In2SeS (P-6m2), at 1.5 GPa by PBE+D3(BJ) => lattice parameter a 3.925 Å, unit cell dimension c 15.93 Å, density 5.323 g/cc, mean NN distance 2.584 Å, shortest Se–neighbor distance in the first coordination shell 2.628 Å, d$_{max}$ from Se to its first coordination shell 2.628 Å
high cristobalite (SiO$_2$) by GGA-PBEsol => lattice parameter a 7.430 Å, density 1.946 g/cc, mean NN distance 1.609 Å, shortest Si–neighbor distance in the first coordination shell 1.609 Å, d$_{max}$ from Si to its first coordination shell 1.609 Å; vs experiment: a = 7.14 Å (β-cristobalite, cubic high-temperature form), density 2.2 g/cm³ (β-cristobalite)
wurtzite BeO (P63mc), +3.38% shear strain between [0001] and [11-20] by HSE => calculated band-gap energy 9.43 eV; vs experiment: unstrained BeO (wurtzite, P63mc): band gap 10.6 eV
Cs$_2$PbSnBr$_6$ (#123), +2.4% strain applied along the [100] axis by GGA-PBE => energy relative to the unstrained structure 2.738 meV per atom, uniaxial stress (tension positive) 0.861 GPa
Li2O (Pn-3m) by GGA-PBEsol => V/N 11.9 Å3/atom; vs experiment: Li2O (Fm-3m): volume 8.26 Å³/atom (diffraction)
SrCr2Ga2 (F222) by GGA-PBE => ΔH$_f$ 0.20 eV atom⁻¹
Li6O2ClBr (P4/mmm), -2% biaxial strain in the (001) plane by r²SCAN => conduction-band effective mass 0.44 m_e
La$_2$CoAlO$_6$ (#123) by WC (remark: doubtful: it includes the strain energy of another functional's geometry) => ΔH$_f$ -2.84 eV atom⁻¹
Cd$_2$MgWO$_6$ (#87), in the unit cell of Sr$_2$MgWO$_6$ by LDA+U (remark: doubtful) => orientationally averaged effective hole mass (harmonic average) 2.478 m_e
Ga$_5$InN$_6$ (#156) by r2SCAN+rVV10 => orientationally averaged effective hole mass (harmonic average) 0.600 m_e
ZnLa$_2$P$_2$Te (#187), ε$_{biax}$ = -0.75% in the (0001) plane by GGA-PBE (remark: without LO-TO splitting) => ω$_{max}$(Γ) 419 cm-1
tetragonal SrRuO$_3$ (#140) by GGA-PBEsol (remark: doubtful: it includes the strain energy of another functional's geometry) => relative energy E$_{rel}$ (reference: C2/m structure) -1.41 meV per atom
Ti$_2$PtPdSi$_2$ (#31), -2.4% strain applied along the [001] axis by GGA-PBEsol => calculated band-gap energy 0.00 eV
ordered W$_{0.5}$Mo$_{0.5}$SeTe (#187), ε$_{biax}$ = +1.2% in the (0001) plane by LDA => calculated smallest direct gap 0.752 eV
GeSc$_2$SeTe$_3$ (#44), ε$_{biax}$ = +4.5% in the (100) plane by MACE-MPA-0 (machine-learned potential) => energy relative to the unstrained structure 26.68 meV per atom, direction-averaged in-plane stress σ$_{ip}$ (positive for tension) 2.953 GPa
YAl$_2$N$_3$ (#164) by optB88-vdW (remark: doubtful: it includes the strain energy of another functional's geometry) => ΔH$_f$ -1.42 eV atom⁻¹